Calculated properties

With HSE06, we obtain for NaBa7Sr16Fe16N32 in Pm a computed Eg of 0.00 eV. With B3LYP, we obtain for Bi5GaSi6O21 in C2, #5 a computed Eg of 4.33 eV. Calculations on KTi2W3In2 in P4/nmm with r2SCAN+rVV10 yield a computed Eg of 0.00 eV. With HSE06+D3, we obtain for ordered CaHg2.5Cd2.5O6HCl in R3m, #160 a computed Eg of 1.18 eV. Calculations on BaC3F in P-3m1, #164 with r²SCAN yield a computed Eg of 0.00 eV. With r²SCAN, we obtain for CsLiMg6(BF4)14 in P-3 a computed Eg of 9.17 eV. Calculations on Na2CdSe2 in Ibam, #72 with HSE06 yield a computed Eg of 2.21 eV. Calculations on Sn3WTeSe4 in Pc, #7 with HSE06+D3 yield a computed Eg of 1.23 eV. Calculations on Sr2YTaO6 in Fm-3m, #225 with r2SCANh yield a computed Eg of 4.91 eV. In the lab, Sr2YTaO6 (P21/c) shows an optical gap of 4.7 eV (at room temperature, from the onset of optical absorption). Calculations on YS2 in P21/c, #14 with r²SCAN yield a computed Eg of 0.69 eV. Calculations on Zn8Ge6IrSbO24 in P-1, #2 with r2SCANh yield a computed Eg of 1.68 eV. Calculations on La5AsSe4 in I4/mmm, #139 with r2SCAN+rVV10 yield a computed Eg of 0.00 eV. With r²SCAN, we obtain for Li4Cu2SbAsS8 in P1 a computed Eg of 1.40 eV. With r²SCAN, we obtain for TaV3Ru6 in P21/m, #11 a computed Eg of 0.00 eV. With BEEF-vdW, we obtain for GdScO3 in Pnma, #62 a computed Eg of 3.03 eV. With HSE06, we obtain for LaY3Se4 in P63/mmc a computed Eg of 0.00 eV. Calculations on Mg3Co2F12 in P-421m, #113 with HSE06 yield a computed Eg of 4.33 eV. Calculations on YSbO3 in R-3, #148 with HSE06 yield a computed Eg of 4.37 eV. With HSE06, we obtain for RbLiO in Pnma, #62 a computed Eg of 3.79 eV. Calculations on Cs2NaTaTe4 in P42/nnm, #134 with HSE06 yield a computed Eg of 1.67 eV. With HSE06, we obtain for LiMg6Zn3Be3ScS14 in Pm, #6 a computed Eg of 2.98 eV. With r²SCAN, we obtain for BaFe2Co in Cmcm, #63 a computed Eg of 0.00 eV. Calculations on KLu2CuS4 in Cmcm, #63 with HSE06 yield a computed Eg of 2.02 eV. With HSE06, we obtain for Na2Al2O(BO3)2 in P-31c, #163 a computed Eg of 6.10 eV.